{"compound": "Tl2Zr(AsO4)2", "space_group": "P-3", "method": "r2SCAN + SOC", "valence-band spin splitting Δv [meV]": 0.00, "valence-band spin-splitting strength αv [eV Å]": 0.00, "conduction-electron spin splitting [meV]": 0.00, "conduction-band spin-splitting coefficient α [eV Å]": 0.00}
{"compound": "C14H12O2Se", "space_group": "C2/c", "method": "r2SCAN+rVV10", "E above hull [meV atom⁻¹]": 254, "cohesive energy (E_coh) [eV per atom]": 5.03, "mass per unit volume [g cm⁻³]": 1.72}
{"compound": "K4OI2", "space_group": "I4/mmm", "method": "r2SCAN+rVV10", "number of electrons in occupied 3p states per K atom": 6.0, "centre of gravity of the occupied K 3p states with respect to the top of the valence band [eV]": -14.16, "number of electrons in occupied 2p states per O atom": 5.4, "centre of gravity of the occupied O 2p states with respect to the top of the valence band [eV]": -0.45, "number of electrons in occupied 5p states per I atom": 5.7, "centre of gravity of the occupied I 5p states with respect to the top of the valence band [eV]": -3.47}
{"compound": "PdDyAs", "space_group": "Pnma", "method": "r2SCAN", "volume per atom [Å^3/atom]": 19.1}
{"compound": "Y5Co2Ag", "space_group": "I4/mcm", "method": "r2SCAN", "principal EFG component Vzz at the Co site [×10²¹ V/m²]": 3.33, "EFG asymmetry parameter η at the Co site": 0.33, "unsigned quadrupole coupling constant (QCC) of Co [MHz]": 33.8, "highest-frequency Co NQR line [MHz]": 7.17, "principal EFG component Vzz at the Ag site [×10²¹ V/m²]": 0.31, "EFG asymmetry parameter η at the Ag site": 0.00}
{"compound": "C18H7F5", "space_group": "C2/c", "method": "r2SCAN+rVV10", "me* [m₀]": 12.00}
{"compound": "GaAu3Sr2", "space_group": "Fmmm", "method": "r2SCAN", "ρλ along the worst axis [×10⁻¹⁶ Ω m²]": 25.8}
{"compound": "CuOs2F12", "space_group": "P-1", "method": "r2SCAN+rVV10", "ΔHf [eV per atom]": -1.97}
{"compound": "C6H3N5O6", "space_group": "Pca21", "method": "r2SCAN+rVV10", "volume per atom [Å^3/atom]": 10.6, "experiment": "volume 10.95 Å³/atom (93 K, diffraction)"}
{"compound": "Bi2Ti2SrO", "space_group": "P4/mmm", "method": "r2SCAN", "shear elastic modulus [GPa]": 28.0, "Young's modulus [GPa]": 73.9, "negative ratio of transverse to axial strain": 0.32, "mass per unit volume [g cm⁻³]": 7.37, "bulk modulus [GPa]": 66.0, "universal anisotropy": 1.1}
{"compound": "Ga2MgLa", "space_group": "Pnma", "method": "r2SCAN", "intensity reflection coefficient at 450 nm [%]": 51, "intensity reflection coefficient at 550 nm [%]": 52, "intensity reflection coefficient at 633 nm [%]": 51, "intensity reflection coefficient at 650 nm [%]": 50}
{"compound": "PaOBr2", "space_group": "R3m", "method": "r2SCAN+rVV10", "solar energy absorption of an opaque layer [%]": 77, "luminous transmittance T_lum for a 10 nm thin film [%]": 96, "spectral width of the indefinite-permittivity range [eV]": 0.22, "average interband contribution to Im(ε) in the 800–2500 nm range": 6.7}
{"compound": "InCu2La2", "space_group": "Cmmm", "method": "r2SCAN", "imaginary part of the interband dielectric function at 0.5 eV": 84, "imaginary part of the interband dielectric function at 0.75 eV": 54, "imaginary part of the interband dielectric function at 1 eV": 34, "imaginary part of the interband dielectric function at 1.25 eV": 19, "imaginary part of the interband dielectric function at 1.5 eV": 17, "imaginary part of the interband dielectric function at 2 eV": 15}
{"compound": "RuZr3", "space_group": "Cmcm", "method": "r2SCAN", "ΔHf [eV per atom]": -0.28}
{"compound": "AlAg5", "space_group": "P-62m", "method": "r2SCAN", "principal EFG component Vzz at the Al site [×10²¹ V/m²]": 0.05, "EFG asymmetry parameter η at the Al site": 0.00, "unsigned quadrupole coupling constant (QCC) of Al [MHz]": 0.172, "highest-frequency Al NQR line [MHz]": 0.052}
{"compound": "Y2AuAl2", "space_group": "C2/m", "method": "r2SCAN", "⟨q_Bader⟩(Y) [e]": 1.60, "⟨q_Bader⟩(Au) [e]": -2.81, "⟨q_Bader⟩(Al) [e]": -0.19}